Simulation summary

formula & symmetry & case & expt. & method & remark & result \\
\hline
ordered Ga$_{0.4}$Sc$_{0.6}$N & R3m, no. 160 & - & - & r2SCAN & - & total (electronic + ionic) dielectric constant 11.9 \\
TiGe$_{3}$O$_{8}$ & P2/m, no. 10 & - & - & PBEsol & - & formation energy from the elements -2.09 eV per atom \\
In$_{2}$AlN$_{3}$ & P$\bar{3}$m1, no. 164 & at 9 GPa & - & PBEsol & without LO-TO splitting & highest-frequency Γ mode without LO–TO splitting 639 1/cm \\
manganese disilicide (MnSi$_{2}$) & P6$_{2}$22, no. 180 & - & - & r2SCAN+SOC & - & density of states within about 0.2 eV of the Fermi energy 0.277 states/eV per atom; highest spin moment of any atom 1.191 μB; maximum on-site orbital magnetic moment (absolute value) 0.004 μB \\
HfTa$_{3}$Si$_{2}$ & Fmm2, no. 42 & - & - & PBEsol & - & density of states within about 0.2 eV of the Fermi energy 0.565 states/eV per atom; isotropic shear modulus μ (Hill approximation) 129.9 GPa; Hill Young's modulus E$_{H}$ 321.9 GPa; isotropically averaged Drude plasma energy 3.883 eV; direction-averaged ρλ 14.24 10⁻¹⁶ Ω m²; polycrystalline Poisson's ratio ν (Hill average) 0.239 \\
SrNiSeO$_{6}$ & P312, no. 149 & at 6 GPa & - & r2SCAN & - & volumetric strain -4.520 % \\
V2CrFe & Fm-3m & - & - & LDA & - & formation energy from the elements -0.23 eV per atom \\
ordered CdS$_{0.75}$Se$_{0.25}$ & P3m1, no. 156 & - & - & vdW-DF-cx & - & calculated E$_{gap}$ 0.85 eV \\
Sr$_{2}$LaCu & P4mm, no. 99 & - & - & PBEsol & - & formation energy from the elements 0.05 eV per atom \\
Li$_{2}$BaP$_{2}$ & I4/mmm, no. 139 & - & - & PBE0 & - & calculated smallest valence-to-conduction band gap at the same k-point 1.603 eV \\
BeZnPbSiAs4 & I-4 & - & - & MACE-MPA-0 (machine-learned potential) & - & lowest zone-center optical phonon frequency (negative if imaginary) 67.55 1/cm \\
beta-tellurium trioxide & - & - & density 5.08 g/cm³ (288 to 298 K) & r2SCAN & - & density 6.349 g cm⁻³ \\
Bi$_{2}$SO$_{6}$ & C2/c, no. 15 & - & - & r2SCAN & - & volume 13.1 Å³ per atom \\
barium telluride (BaTe) & Pm$\bar{3}$m, no. 221 & at 3 GPa & - & PBEsol & without LO-TO splitting & highest-frequency Γ mode without LO–TO splitting 89 1/cm \\
CaAg$_{2}$Ge$_{2}$ & I4/mmm, no. 139 & +2% uniaxial deformation along [110] & unstrained CaAg2Ge2 (I4/mmm): volume 20.49 Å³/atom (diffraction) & HSE06 & - & volume 20.8 Å³ per atom \\
nitrogen dioxide (NO$_{2}$) & Im$\bar{3}$, no. 204 & at 2 GPa & - & HSE06+BSE & - & binding energy of the first direct exciton 3.521 eV; lowest bright exciton energy 3.325 eV \\
CdHgZn2Se4 & Cm & - & - & PBEsol & - & formation energy from the elements -0.51 eV per atom \\
LaPtAu2 & I4/mmm & - & - & r2SCAN+SOC & - & calculated E$_{gap}$ 0.00 eV \\
SnGeSi$_{2}$O$_{8}$ & C2/m, no. 12 & - & - & PBEsol & - & transverse sound velocity v$_{t}$ of the polycrystalline aggregate 5.088 km/s; Debye temperature derived from elastic moduli 801.9 K \\
MgZn$_{5}$Te$_{6}$ & P3m1, no. 156 & - & - & r2SCAN & - & electron effective mass m* 0.12 m_e \\
CaNiGeH & P4/nmm & - & - & HSE06 & - & calculated E$_{gap}$ 0.00 eV \\
Rb$_{4}$MgP$_{2}$ & R$\bar{3}$m, no. 166 & - & - & HSE06 & without LO-TO splitting & highest-frequency Γ mode without LO–TO splitting 473 1/cm \\
Mn$_{3}$Sn & Pm$\bar{3}$m, no. 221 & - & - & PBEsol & not the ground state & lowest zone-center optical phonon frequency (negative if imaginary) 151.3 1/cm \\
L12-ordered Au$_{3}$Cu & - & -3% uniaxial deformation along [111] & - & HSE06 & - & uniaxial normal stress (compression negative) -3.209 GPa \\
Pb3Sn2Se5 & Immm & - & - & r2SCAN & without LO-TO splitting & highest-frequency Γ mode without LO–TO splitting 148 1/cm \\
MgZn$_{4}$STe$_{4}$ & I$\bar{4}$, no. 82 & - & - & HSE06 & - & calculated smallest valence-to-conduction band gap at the same k-point 2.430 eV \\
RbKPb$_{2}$Sb$_{2}$ & P4mm, no. 99 & - & - & MACE-MPA-0 (machine-learned potential) & - & second-order elastic constant C$_{11}$ 18.06 GPa; second-order elastic constant C$_{12}$ 17.87 GPa; second-order elastic constant C$_{13}$ 13.47 GPa; second-order elastic constant C$_{33}$ 22.24 GPa; second-order elastic constant C$_{44}$ 4.67 GPa \\
Ca$_{2}$Pt$_{2}$Ga & Immm, no. 71 & - & - & PBEsol & - & longitudinal wave velocity of the polycrystalline aggregate 4.033 km/s; transverse sound velocity v$_{t}$ of the polycrystalline aggregate 2.115 km/s; Debye temperature derived from elastic moduli 256.6 K \\
A15 Mo$_{3}$Ir & - & at 7.5 GPa & - & PBEsol & - & lowest zone-center optical phonon frequency (negative if imaginary) 93.22 1/cm \\
PtIr2Cu3 & P-6m2 & +2.25% biaxial strain in the (0001) plane & - & rev-vdW-DF2 & - & density of states within about 0.2 eV of the Fermi energy 1.232 states/eV per atom; ⟨σ$_{∥}$⟩ (tension positive) 9.040 GPa \\
SrMgAu2Si2 & P-3m1 & - & - & r2SCAN & - & calculated E$_{gap}$ 0.00 eV \\
KLi$_{2}$As & Pmmn, no. 59 & - & - & PBEsol+D3 & - & formation energy from the elements -0.65 eV per atom \\